Computed values

Calculations on ZrHfN (Pmn21) with MACE-MPA-0 (machine-learned potential) yield a shear modulus (Hill average) of 86.12 GPa, a Young's modulus (Hill average) of 222.1 GPa, a Poisson's ratio (Hill average) of 0.289, a longitudinal speed of sound in a polycrystal of 5.403 km/s, a transverse speed of sound in a polycrystal of 2.941 km/s and an elastic Debye temperature of 389.5 K.
Calculations on wurtzite SiGe (P63mc) with Tersoff (force field) yield a shear modulus (Hill average) of 56.95 GPa, a Young's modulus (Hill average) of 140.1 GPa and an energy relative to the Cm structure of 1.35 meV/atom.
With PET-MAD-S 1.6 (machine-learned potential), we obtain for Pt6InBi (P4/mmm) a shear modulus (Hill average) of 58.01 GPa, a Young's modulus (Hill average) of 156.9 GPa, an elastic constant C11 of 233.9 GPa, an elastic constant C12 of 152.3 GPa, an elastic constant C13 of 146.2 GPa and an elastic constant C33 of 238.3 GPa.
With SevenNet-l3i5 (machine-learned potential), we obtain for Mg4ZnO5 (R-3m) a shear modulus (Hill average) of 85.68 GPa, a Young's modulus (Hill average) of 214.8 GPa, an elastic constant C11 of 276.8 GPa, an elastic constant C12 of 86.08 GPa, an elastic constant C13 of 73.67 GPa and an elastic constant C33 of 285.8 GPa.
With MEAM (force field), we obtain for MnNi4 (R-3m) a shear modulus (Hill average) of 77.78 GPa, a Young's modulus (Hill average) of 203.0 GPa, an elastic constant C11 of 305.5 GPa, an elastic constant C12 of 124.9 GPa, an elastic constant C13 of 101.7 GPa and an elastic constant C33 of 296.1 GPa. When MnNi4 (alloy, Fm-3m) is measured, the Young's modulus is 191 GPa (nanoindentation).
With SevenNet-0 (machine-learned potential), we obtain for Mo4BCP2 (P-3m1) a shear modulus (Hill average) of 60.51 GPa, a Young's modulus (Hill average) of 169.3 GPa, an elastic constant C11 of 333.7 GPa, an elastic constant C12 of 232.4 GPa, an elastic constant C13 of 259.0 GPa and an elastic constant C33 of 366.1 GPa.
With DFT (LDA), we obtain for ScSbSe2Te (R3m) a shear modulus (Hill average) of 28.53 GPa, a Young's modulus (Hill average) of 70.92 GPa, an elastic constant C11 of 96.07 GPa, an elastic constant C12 of 27.26 GPa and an elastic constant C13 of 25.43 GPa.
With PET-MAD-S 1.6 (machine-learned potential), we obtain for Li4GeCS6 (Cm) a shear modulus (Hill average) of 11.26 GPa, a Young's modulus (Hill average) of 29.72 GPa, a Poisson's ratio (Hill average) of 0.320, a longitudinal speed of sound in a polycrystal of 4.485 km/s, a transverse speed of sound in a polycrystal of 2.308 km/s and an elastic Debye temperature of 283.7 K.
Calculations on PbCaSn2O6 (P4/mmm) with DFT (LDA) yield a shear modulus (Hill average) of 90.63 GPa, a Young's modulus (Hill average) of 232.2 GPa, an elastic constant C11 of 335.6 GPa, an elastic constant C12 of 98.57 GPa and an elastic constant C13 of 97.04 GPa.
Calculations on TiTa2NbAl8 (Imm2) with PET-OMAD-S (machine-learned potential) yield a shear modulus (Hill average) of 65.74 GPa and a Young's modulus (Hill average) of 168.1 GPa.
Calculations on SnGe2N4 (R3m) with PET-MAD-S 1.6 (machine-learned potential) yield a shear modulus (Hill average) of 128.9 GPa, a Young's modulus (Hill average) of 321.3 GPa, an elastic constant C11 of 407.2 GPa, an elastic constant C12 of 127.6 GPa, an elastic constant C13 of 93.79 GPa and an elastic constant C33 of 458.3 GPa.
With DFT (PBEsol), we obtain for Sn2GeS3 (P-3m1) a shear modulus (Hill average) of 38.28 GPa, a Young's modulus (Hill average) of 95.89 GPa, an elastic constant C11 of 112.2 GPa, an elastic constant C12 of 30.34 GPa, an elastic constant C13 of 49.68 GPa and an elastic constant C33 of 97.01 GPa.